rock-salt caesium chloride
functional: DFT (PBEsol)
atomic volume: 40.9 A^3/atom
observed: volume = 43.24 Å³/atom (diffraction)

Mg3Pt2Al [Fd-3m], neutral Al vacancy, 24-atom cell, from the pure elements
functional: r2SCAN meta-GGA
remark: doubtful: it includes the strain energy of another functional's geometry
defect formation energy: 2.46 eV

NaLiAl₂O₄ (010) [C2/m], 7.1 Å film
functional: SevenNet-0 (machine-learned potential)
E_surf: 1.55 J/m²

HfMoFe₂Sb₂ [R3m]
functional: RPBE+U
computed energy band gap: 0.54 eV

Ag₂CuSn (010) [Pm], 16.0 Å film
functional: DFT (PBEsol)
work function: 4.53 eV

monoclinic InGaO₃ [C2/m]
functional: PBE0@PBE
computed energy band gap: 4.11 eV
observed: band gap = 3.3 eV (β-Ga2O3 type, approximate)

Al₂PAs (112̄0) [R3m], 3.9 Å film
functional: PBE+D4
electron affinity: 3.77 eV

Ca₂TiMn₂O₈ [C2/m]
functional: HSE06 hybrid DFT
maximum site-projected spin moment: 2.581 μ_B

Ce₂IrFeSi₂ [P4̄m2]
functional: r2SCAN meta-GGA
remark: doubtful
magnetization M: 0.25 μ_B/atom

Ba₂SnTiO₆ [Fm3̄m]
functional: WC
reciprocal of the direction-averaged inverse hole effective mass: 1.085 mₑ

ferroelectric lithium metaniobate (112̄0) [R3c], 10.3 Å film
functional: HSE06@PBE
computed energy band gap: 5.12 eV
observed: LiNbO3 (R3c): optical gap = 3.72 eV (single crystal, undoped)

Fe2PtNi [Pmmm], (110) surface, 4.2 Å film
functional: WC
DOS within ~0.2 eV of E_F: 1.063 states/eV per atom
spin polarization around the Fermi energy: -61.46 %
maximum site-projected spin moment: 2.918 μ_B